Volume, by material and method

MnP (Pnma): expt.: 12.34 Å³/atom (diffraction) | calculated: DFT (LDA) 10.91 Å³/atom; SevenNet-l3i5 (machine-learned potential) 11.95 Å³/atom; PET-MAD-S 1.6 (machine-learned potential) 11.12 Å³/atom; DFT-r2SCAN 13.12 Å³/atom; DFT-PBEsol 11.45 Å³/atom
CuHAsO4·H2O (P-1): expt.: 10.14 Å³/atom (diffraction) | calculated: r²SCAN+U+rVV10 9.85 Å³/atom; r²SCAN+rVV10 9.86 Å³/atom
rosickyite (S): expt.: 26.21 Å³/atom (diffraction); 25.72 Å³/atom (diffraction); 26.34 Å³/atom (diffraction) | calculated: HSE06+D3 24.9 Å³/atom; r²SCAN+rVV10 25.48 Å³/atom
NiTe2O5 (Pnma): expt.: 14.20 Å³/atom (diffraction) | calculated: r²SCAN+U 14.39 Å³/atom; r²SCANh 14.27 Å³/atom